First-principles data

Within PBEsol, tetragonal strontium nickel molybdate (under uniaxial strain of +2% in the [100] direction) is found to have a volume per atom of 12.0 Å^3/atom. In the lab, unstrained Sr2NiMoO6 (I4/m) shows a volume of 12.16 Å³/atom (diffraction). ScSb3Se4Te2 (R3m) (-1% equibiaxial strain in (0001)) was studied in LDA, where its volume per atom equals 26.5 Å^3/atom. Within GFN1-xTB (tight binding), CoNi4Si10 (I4/mmm) (-0.5% biaxial strain in the (001) plane) is found to have a volume per atom of 14.7 Å^3/atom. Within rev-vdW-DF2, SnPbBr2I2 (Pm) is found to have a volume per atom of 38.2 Å^3/atom. IrRu (P-6m2) was studied in PBE, where its volume per atom equals 14.1 Å^3/atom. rock-salt strontium oxide (Fm-3m) (at a pressure of 10 GPa) was studied in SCAN, where its volume per atom equals 15.7 Å^3/atom. As measured, SrO (Fm-3m) at ambient pressure has a volume of 17.19 Å³/atom (298 K, diffraction). Within SevenNet-0 (machine-learned potential), SnCe2SiO8 (I-4m2) (+1% equibiaxial strain in (110)) is found to have a volume per atom of 14.4 Å^3/atom. Dy3Ni7B2 (P63/mmc) was studied in PBE, where its volume per atom equals 13.2 Å^3/atom. When it is measured, the volume is 13.33 Å³/atom (diffraction). Within PBEsol, CrMoSi2 (P21) (+0.8% equibiaxial strain in (100)) is found to have a volume per atom of 13.2 Å^3/atom. Within PBEsol, L12 Fe3Ge is found to have a volume per atom of 11.6 Å^3/atom. Experiment gives Fe3Ge (P63/mmc) a volume of 12.21 Å³/atom (diffraction). InSc3N4 (C2/m) (C2/m ordering, 46% unlike pairs) was studied in PBEsol, where its volume per atom equals 11.6 Å^3/atom. Within PBE, Ba2ZnBiSb (Ima2) (+1.2% biaxial strain in the (100) plane) is found to have a volume per atom of 38.5 Å^3/atom. Mo3WN4 (P-3m1) (-2% equibiaxial strain in (0001)) was studied in PET-OMAD-S (machine-learned potential), where its volume per atom equals 9.6 Å^3/atom. Within vdW-DF, L10 PtNi is found to have a volume per atom of 14.0 Å^3/atom. C5HfN8 (I-4) was studied in PET-OMat-S (machine-learned potential), where its volume per atom equals 9.1 Å^3/atom. LiAuTa2 (Pmmm) was studied in MACE-MPA-0 (machine-learned potential), where its volume per atom equals 16.4 Å^3/atom. Sn3Mn5Li4O16 (Cm) was studied in PBE+U, where its volume per atom equals 11.4 Å^3/atom. Within PET-OMAD-S+D3(BJ) (machine-learned potential), AlGaAs2 (P3m1) (+1.5% equibiaxial strain in (0001)) is found to have a volume per atom of 22.6 Å^3/atom. Within MACE-MPA-0 (machine-learned potential), In6O (R-3m) is found to have a volume per atom of 32.7 Å^3/atom. HgCdSe2 (P-4m2) (at a pressure of 2 GPa) was studied in SevenNet-0 (machine-learned potential), where its volume per atom equals 29.2 Å^3/atom. Within PET-OMat-S (machine-learned potential), Sb3Al3PAs5 (P3m1) is found to have a volume per atom of 29.0 Å^3/atom. Within PBE+D3(BJ), SbB3N4 (Imm2) is found to have a volume per atom of 13.1 Å^3/atom. InAsS2 (P-6m2) was studied in PBE, where its volume per atom equals 24.2 Å^3/atom. Within PBEsol, Al2LaScO6 (P-3m1) is found to have a volume per atom of 11.8 Å^3/atom. Within PBEsol, Co3Mo3Ta2 (Amm2) (at a pressure of 3 GPa) is found to have a volume per atom of 13.9 Å^3/atom. Within r²SCAN, MgLiC12 (P6/mmm) is found to have a volume per atom of 8.6 Å^3/atom. CuAu-ordered Ga2AsP (P-4m2) (+1% biaxial strain in the (001) plane) was studied in rSCAN, where its volume per atom equals 21.9 Å^3/atom. Within PBE, Sn3CuAu2 (C2/m) is found to have a volume per atom of 22.3 Å^3/atom. Within SevenNet-0 (machine-learned potential), Mg5ZnO6 (Cmmm) (at 12 GPa) is found to have a volume per atom of 9.1 Å^3/atom. BiZnHgBr (P3m1) was studied in PET-OMat-S (machine-learned potential), where its volume per atom equals 35.5 Å^3/atom. B3N2As (P-6m2) was studied in rev-vdW-DF2, where its volume per atom equals 12.3 Å^3/atom. Within EAM (force field), aluminum (Al) (at a pressure of 16 GPa) is found to have a volume per atom of 14.1 Å^3/atom. Experimentally, Al (Fm-3m) at ambient pressure has a volume of 16.60 Å³/atom (diffraction).